Calculated properties

With r²SCAN+U, we obtain for orthorhombic K₂NiF₅ in P2₁2₁2₁ (remark: the magnetic order is undecided) a largest atomic magnetic moment of 0.94 μB, a μ_0M_s of 0.00 T and an energy of the lowest non-ferromagnetic order relative to the ferromagnetic state of 0.0 meV per magnetic atom.

With DFT (r2SCAN), we obtain for rhombohedral LuVSe₂ in R3̄m a largest atomic magnetic moment of 2.46 μB, a μ_0M_s of 0.35 T, an absolute value of the spin polarization at E_F of 31 % and an energy of the lowest non-ferromagnetic order relative to the ferromagnetic state of 67 meV per magnetic atom.

Calculations on monoclinic SrLaO₂(O₂) in Cm with DFT (r2SCAN) (remark: the magnetic order is undecided) yield a largest atomic magnetic moment of 0.32 μB, a μ_0M_s of 0.12 T and an energy of the lowest non-ferromagnetic order relative to the ferromagnetic state of 0.0 meV per magnetic atom.

With DFT (r2SCAN), we obtain for rhombohedral KMnSe₂ in R3̄m a largest atomic magnetic moment of 3.88 μB, a μ_0M_s of 0.00 T, an absolute value of the spin polarization at E_F of 0.00 % and an energy of the lowest non-ferromagnetic order relative to the ferromagnetic state of -13.8 meV per magnetic atom.

With r²SCAN+U, we obtain for Cu2ZnTi2Ta2O12 in P1 a largest atomic magnetic moment of 0.70 μB, a μ_0M_s of 0.00 T and an energy of the lowest non-ferromagnetic order relative to the ferromagnetic state of -1 meV per magnetic atom.

With DFT (r2SCAN), we obtain for monoclinic Mn₁₆Ge₃SbTe₈ in C2/m a largest atomic magnetic moment of 4.07 μB, a μ_0M_s of 0.00 T, an absolute value of the spin polarization at E_F of 0.00 % and an energy of the lowest non-ferromagnetic order relative to the ferromagnetic state of -310 meV per magnetic atom.

Calculations on orthorhombic ErCoB₄ in Cmmm with DFT (r2SCAN) (remark: 4f moments left out) yield a largest atomic magnetic moment of 0.71 μB, a μ_0M_s of 0.00 T, an absolute value of the spin polarization at E_F of 0.00 % and an energy of the lowest non-ferromagnetic order relative to the ferromagnetic state of -10 meV per magnetic atom.

With DFT (r2SCAN), we obtain for YCoN in P42/mmc a largest atomic magnetic moment of 1.28 μB, a μ_0M_s of 0.30 T, an absolute value of the spin polarization at E_F of 68 % and an energy of the lowest non-ferromagnetic order relative to the ferromagnetic state of 10 meV per magnetic atom.

Calculations on monoclinic AlCrP₂O₂N₄ in P2₁/m with DFT (r2SCAN) yield a largest atomic magnetic moment of 2.35 μB, a μ_0M_s of 0.00 T and an energy of the lowest non-ferromagnetic order relative to the ferromagnetic state of -119 meV per magnetic atom.

Calculations on monoclinic Mg₁₆Ni₂₁O₄₀ in C2/m with r²SCAN+U yield a largest atomic magnetic moment of 1.69 μB, a μ_0M_s of 0.13 T and an energy of the lowest non-ferromagnetic order relative to the ferromagnetic state of -69 meV per magnetic atom.

Calculations on monoclinic LaGd₂AcCu₂TiO₁₀ in P2₁ with r²SCAN+U yield a largest atomic magnetic moment of 6.84 μB, a μ_0M_s of 0.00 T and an energy of the lowest non-ferromagnetic order relative to the ferromagnetic state of -80.8 meV per magnetic atom.

With r²SCAN+U+rVV10, we obtain for monoclinic LiMoF₄ in P2₁/c a largest atomic magnetic moment of 1.70 μB, a μ_0M_s of 0.00 T and an energy of the lowest non-ferromagnetic order relative to the ferromagnetic state of -1 meV per magnetic atom.

With DFT (r2SCAN), we obtain for tetragonal V₂Mn₅Co₂Al₃ in I4̄m2 a largest atomic magnetic moment of 3.45 μB, a μ_0M_s of 0.08 T and an absolute value of the spin polarization at E_F of 60 %.

With DFT (r2SCAN), we obtain for orthorhombic CaVO₃ a largest atomic magnetic moment of 0.82 μB, a μ_0M_s of 0.22 T, an absolute value of the spin polarization at E_F of 100 % and an energy of the lowest non-ferromagnetic order relative to the ferromagnetic state of 5 meV per magnetic atom.

Calculations on Mg8Ni3Mn2O13 in Cm with r²SCAN+U (remark: the magnetic order is undecided) yield a largest atomic magnetic moment of 4.18 μB, a μ_0M_s of 0.09 T and an energy of the lowest non-ferromagnetic order relative to the ferromagnetic state of -34 meV per magnetic atom.

Calculations on monoclinic Fe₃Pd₂SiSe₁₂ in C2/c with DFT (r2SCAN) yield a largest atomic magnetic moment of 3.02 μB, a μ_0M_s of 0.00 T, an absolute value of the spin polarization at E_F of 0.00 % and an energy of the lowest non-ferromagnetic order relative to the ferromagnetic state of -148 meV per magnetic atom.

Calculations on orthorhombic Cu₂V₂O₇ (copper(II) pyrovanadate) in Pnma with r²SCAN+U yield a largest atomic magnetic moment of 0.72 μB, a μ_0M_s of 0.00 T and an energy of the lowest non-ferromagnetic order relative to the ferromagnetic state of -4 meV per magnetic atom. When Cu2V2O7 (Fdd2) is measured, the ordered moment is 0.84 μB (for Cu, 5 K, neutron powder diffraction).

With r²SCAN+U, we obtain for triclinic V₆Si₄O₁₇ in P1 a largest atomic magnetic moment of 1.52 μB, a μ_0M_s of 0.00 T and an energy of the lowest non-ferromagnetic order relative to the ferromagnetic state of -33 meV per magnetic atom.

With DFT (r2SCAN), we obtain for trigonal Fe₂N (diiron nitride) in P3̄m1 a largest atomic magnetic moment of 2.99 μB, a μ_0M_s of 0.00 T, an absolute value of the spin polarization at E_F of 0.00 % and an energy of the lowest non-ferromagnetic order relative to the ferromagnetic state of -75 meV per magnetic atom. Measurements on Fe2N (Pbcn) find an ordered moment of 0.06 μB (for Fe, average moment per Fe). Measurements on Fe2N (ζ, Pbcn) find a saturation moment per atom of 0.033 μB (0 K).

With DFT (r2SCAN), we obtain for hexagonal Cr₃GeB₄ in P6̄m2 a largest atomic magnetic moment of 1.83 μB, a μ_0M_s of 0.00 T and an absolute value of the spin polarization at E_F of 0.00 %.

Calculations on rhombohedral Mg₂MnTi₃O₈ in R3m with DFT (r2SCAN) yield a largest atomic magnetic moment of 3.90 μB, a μ_0M_s of 0.23 T, an absolute value of the spin polarization at E_F of 100 % and an energy of the lowest non-ferromagnetic order relative to the ferromagnetic state of -18 meV per magnetic atom.

With DFT (r2SCAN), we obtain for Mn7Ni4Al5 in P-43m a largest atomic magnetic moment of 3.62 μB, a μ_0M_s of 0.15 T, an absolute value of the spin polarization at E_F of 5 % and an energy of the lowest non-ferromagnetic order relative to the ferromagnetic state of -141 meV per magnetic atom.

Calculations on rhombohedral Ba₄CoOs₂O₁₂ in R3̄m with DFT (r2SCAN) (remark: the magnetic order is undecided) yield a largest atomic magnetic moment of 2.68 μB, a μ_0M_s of 0.00 T and an absolute value of the spin polarization at E_F of 0.00 %.

With revTPSS, we obtain for orthorhombic CrFeAl₄ in Cmmm (remark: the magnetic order is undecided) a largest atomic magnetic moment of 1.78 μB, a μ_0M_s of 0.29 T and an absolute value of the spin polarization at E_F of 100 %.

With r²SCAN+U, we obtain for Na6Cu3Ti2GeO12 in P-1 (remark: the magnetic order is undecided) a largest atomic magnetic moment of 0.69 μB, a μ_0M_s of 0.14 T and an energy of the lowest non-ferromagnetic order relative to the ferromagnetic state of 0.0 meV per magnetic atom.

Calculations on MoF4 in I4/mmm with r²SCAN+U+rVV10 yield a largest atomic magnetic moment of 1.03 μB, a μ_0M_s of 0.00 T and an energy of the lowest non-ferromagnetic order relative to the ferromagnetic state of -35 meV per magnetic atom.

Calculations on trigonal Li₂BaY₂ZrTe₅ in P3m1 with DFT (r2SCAN) yield a largest atomic magnetic moment of 0.91 μB, a μ_0M_s of 0.00 T, an absolute value of the spin polarization at E_F of 0.00 % and an energy of the lowest non-ferromagnetic order relative to the ferromagnetic state of -62.7 meV per magnetic atom.

With r²SCAN+U, we obtain for tetragonal LiMg₂Ni₄AlO₈ in I4/mmm a largest atomic magnetic moment of 1.65 μB, a μ_0M_s of 0.00 T and an energy of the lowest non-ferromagnetic order relative to the ferromagnetic state of -126 meV per magnetic atom.

With r²SCAN+U, we obtain for NiMnPt2O6 in Cmmm a largest atomic magnetic moment of 4.23 μB, a μ_0M_s of 0.00 T and an energy of the lowest non-ferromagnetic order relative to the ferromagnetic state of -3 meV per magnetic atom.

With DFT (r2SCAN), we obtain for tetragonal Ti₂CuSn₄ in P4/mbm a largest atomic magnetic moment of 0.92 μB, a μ_0M_s of 0.00 T, an absolute value of the spin polarization at E_F of 0.00 % and an energy of the lowest non-ferromagnetic order relative to the ferromagnetic state of -38 meV per magnetic atom.

With r²SCAN+rVV10, we obtain for monoclinic Ir₅Se₈ in C2/m a largest atomic magnetic moment of 0.30 μB, a μ_0M_s of 0.00 T, an absolute value of the spin polarization at E_F of 0.00 % and an energy of the lowest non-ferromagnetic order relative to the ferromagnetic state of -22 meV per magnetic atom.

With DFT (r2SCAN), we obtain for ThPaSbTe in P4/nmm a largest atomic magnetic moment of 1.43 μB, a μ_0M_s of 0.00 T, an absolute value of the spin polarization at E_F of 0.00 % and an energy of the lowest non-ferromagnetic order relative to the ferromagnetic state of -15 meV per magnetic atom.